zinc-blende GaP (space group F-43m) by PBEsol -> CBM effective mass 0.32 mₑ [experiment: electron mass 0.254 m_e (n-type, cyclotron mass, B along [100], pulsed-field cyclotron resonance)]
ordered Ge$_{0.25}$Si$_{0.75}$ (space group P3m1), under biaxial strain of +1.6% in the (0001) plane, other dimensions fixed by WC (remark: doubtful) -> CBM effective mass 0.12 mₑ
Al$_3$P$_2$Sb (space group I$\bar{4}$m2) by WC (remark: doubtful) -> CBM effective mass 0.32 mₑ
T2-MgAl$_2$C$_2$, +1.6% isotropic strain within the (11$\bar{2}$0) plane by LDA (VWN) -> CBM effective mass 0.36 mₑ
beta-SiC, under biaxial strain of +3% in the (110) plane, other dimensions fixed by LDA -> CBM effective mass 0.30 mₑ [experiment: unstrained SiC (cubic, F-43m): electron mass 0.345 m_e (average mass at X valley)]
ordered Sc$_{0.5}$Ga$_{0.5}$N (space group R$\bar{3}$m) by PW91 -> CBM effective mass 0.51 mₑ
chalcopyrite LiGaTe2 (space group I-42d) by PBEsol (remark: doubtful) -> CBM effective mass 0.50 mₑ
ordered In$_{0.5}$Ga$_{0.5}$N (space group R$\bar{3}$m), in the unit cell of ScGaN$_2$ by r2SCAN -> CBM effective mass 0.27 mₑ
CaF2 (space group Fm-3m), -3% biaxial strain in the (001) plane, other dimensions held by PBE -> CBM effective mass 0.55 mₑ
ordered Sn$_{0.5}$Si$_{0.5}$O$_2$ (space group I$\bar{4}$) by r2SCAN -> CBM effective mass 0.59 mₑ
ordered Mg$_{0.75}$Zn$_{0.25}$O (space group Pm$\bar{3}$m), -2% isotropic strain within the (001) plane by PBEsol -> CBM effective mass 0.29 mₑ
NaSbF$_6$ (space group Fm$\bar{3}$m), uniaxially strained by +3% along [111] by PBEsol -> CBM effective mass 0.88 mₑ
B$_2$AsSb (space group P$\bar{4}$m2) by PBEsol (remark: doubtful) -> CBM effective mass 0.31 mₑ
layered alpha-LiAlO$_2$, under biaxial strain of +1.6% in the (11$\bar{2}$0) plane, other dimensions fixed by r2SCAN -> CBM effective mass 0.51 mₑ
Rb$_2$AgBiCl$_6$ (space group Fm$\bar{3}$m), in the unit cell of Cs$_2$AgBiCl$_6$ by PBEsol -> CBM effective mass 0.37 mₑ
rock-salt BaS (space group Fm-3m), +0.5% biaxial strain in the (001) plane by PW91 (remark: doubtful) -> CBM effective mass 0.45 mₑ
rhombohedral NaN$_3$ by r2SCAN -> CBM effective mass 1.49 mₑ
wurtzite Si$_{0.5}$Ge$_{0.5}$ (space group P6$_3$mc), -1.6% isotropic strain within the (0001) plane by PBEsol (remark: doubtful: the gap is so narrow that the bands may be inverted) -> CBM effective mass 0.25 mₑ
w-BN, +1.6% isotropic strain within the (11$\bar{2}$0) plane by PBE -> CBM effective mass 0.41 mₑ
B4 ZnO, +2.25% isotropic strain within the (0001) plane by r2SCAN -> CBM effective mass 0.19 mₑ [experiment: unstrained ZnO (P63mc): electron mass 0.3 m_e]
cristobalite-type BAsO4 (space group I-4) by r2SCAN -> CBM effective mass 0.67 mₑ
delafossite AgInO$_2$ (space group R$\bar{3}$m), +0.5% isotropic strain within the (0001) plane by SCAN -> CBM effective mass 0.32 mₑ
Sc$_2$InN$_3$ (space group I4/mmm), under biaxial strain of +1.5% in the (001) plane, other dimensions fixed by LDA -> CBM effective mass 0.30 mₑ
CdGeN$_2$ (space group R$\bar{3}$m), in the unit cell of ZnGeN$_2$ by PBEsol (remark: doubtful) -> CBM effective mass 0.71 mₑ